DFT results

| Formula | Symmetry | Case | Method | Remark | Result | expt. |
|---|---|---|---|---|---|---|
| In3B2AlSb6 | P2, monoclinic | point defect Ge_Sb (next to 1 B), on 1 of 12 sublattice sites | r2SCAN | - | substitution energy 0.42 eV | - |
| Fe4Ni | I4/m | (110) surface, 4.5 Å film | PBE | - | average nearest-neighbor distance 2.408 Å; distance between the top and bottom atomic planes of the slab 3.455 Å; minimum atomic pair distance r_min 2.404 Å | - |
| Na3S2O | P3, trigonal | - | MACE-MPA-0+D3(BJ) (machine-learned potential) | - | maximum phonon frequency at Γ (simulation cell) 654.2 cm^-1; ΔE_mix vs. P-62m NaO and P-62m NaS -50.07 meV atom⁻¹ | - |
| bismuth oxytelluride | I4/mmm, tetragonal | - | PBE | - | atomic volume 21.2 Å³/atom | - |
| CdZn3O4 | P3m1, trigonal | neutral point defect Zn_Cd, 32-atom cell, chemical potentials of the pure elements | SevenNet-0 (machine-learned potential) | - | defect formation energy -1.10 eV | - |
| hafnium(IV) sulfide | - | two-dimensional structure | PBE | - | E_vac − E_CBM 5.11 eV | - |
| Si2CGe | Pmn2_1, orthorhombic | (100)-oriented surface, 8.5 Å slab | r2SCAN | - | E_vac − E_VBM 5.00 eV | - |
| WMoTe4 | P-6m2, hexagonal | - | optB88-vdW | - | computed largest energy gap near the Fermi level 0.770 eV; computed E_LUMO − E_HOMO 0.770 eV | - |
| Ge5Si7 | P3m1, trigonal | - | PBE0 | - | computed largest energy gap near the Fermi level 1.500 eV; computed E_LUMO − E_HOMO 1.500 eV | - |
| MgYTl | P-62m | - | PBE | - | a 7.564 Å; lattice constant c 4.672 Å; density 6.835 g/cm³; average nearest-neighbor distance 3.034 Å; minimum atomic pair distance r_min 2.923 Å | a = 7.505, c = 4.598 Å (diffraction) |
| BaPtSb | P-6m2 | neutral Sb interstitial, 24-atom cell | r2SCAN | - | N(E) within ~0.4 eV of EF 0.386 states/eV per atom | - |
| Sr3Zr2RuO9 | P-3m1, trigonal | - | r2SCAN | - | B0 175 GPa | - |
| BaSr3Pb4 | Cm, monoclinic | - | PBE | - | N(E) within ~0.4 eV of EF 0.474 states/eV per atom; ΔE_mix vs. Cmcm BaPb and Cmcm SrPb 5.458 meV atom⁻¹ | - |
| ZrWC2 | P-6m2 | (11-20) surface, 9.1 Å film | optB88-vdW | - | WF 3.66 eV | - |
| BiSb3Se3Te3 | Cm, monoclinic | neutral point defect Sb_Se (next to 3 Sb), calculated in a cell of 30 atoms | r²SCAN+D4 | doubtful | net spin magnetic moment per cell 0.287 μ_B; largest local spin magnetic moment μ_spin 0.027 μ_B | - |
| HfSn4S10 | C2/m, monoclinic | two-dimensional structure, number of layers: 2 | HSE06 | doubtful: the k-mesh, or the interpolation on it, may be too coarse | computed min. direct gap 2.213 eV | - |